Formula; Space group; Case; Method; Result; experimental value
lithium trivanadate (LiV3O8); P21/m; -; BEEF-vdW; volume per atom 12 A^3/atom; volume 11.48 Å³/atom (diffraction)
cubic zirconium dioxide; Fm-3m; -; HSE; a-axis lattice constant 5.070 angstrom; a = 5.07 Å (fluorite)
gamma-Ni31Si12; -; -; r²SCAN; E_form -0.5 eV per atom; formation enthalpy -1850 kJ/mol
monoclinic NiP2; C2/c; -; PBE+U; "a-axis lattice constant 6.560 angstrom; lattice parameter b 5.617 angstrom; lattice parameter c 5.649 angstrom; lattice parameter β 119.19 deg"; a = 6.374, b = 5.616, c = 5.629 Å (single crystal, 100 K, single-crystal X-ray diffraction, on the paper's own axes)
Li2CdGeS4; Pmn21; on the r2SCAN structure; r2SCAN with spin-orbit coupling; calculated energy band gap 2.8 eV; optical gap 3.15 eV (powder, direct, diffuse reflectance)
monoclinic barium orthotitanate; -; -; r2SCAN+D3; volume per atom 18 A^3/atom; volume 17.61 Å³/atom (diffraction)
Na2Zn3(SeO3)4; C2/c; -; vdW-DF-cx; "a-axis lattice constant 12.168 angstrom; lattice parameter b 6.673 angstrom; lattice parameter c 14.684 angstrom; lattice parameter β 90.39 deg"; -
In4(P2S6)3; P21/c; -; HSE06+D3; calculated minimum direct band gap 2.79 eV; -
Hg3AsS4Cl; P63mc; -; r2SCAN+rVV10; "a-axis lattice constant 7.485 angstrom; lattice parameter c 8.941 angstrom"; a = 7.451, c = 9.003 Å (hexagonal)
CsCl-type thallium(I) bromide; Pm-3m; -; PBE0; volume per atom 33 A^3/atom; volume 31.52 Å³/atom (diffraction)
monticellite (calcium magnesium orthosilicate); Pnma; -; SCAN; volume per atom 12 A^3/atom; volume 12.20 Å³/atom (diffraction)
Pd2ZrGa; Fm-3m; -; r2SCAN+D4; volume per atom 16 A^3/atom; -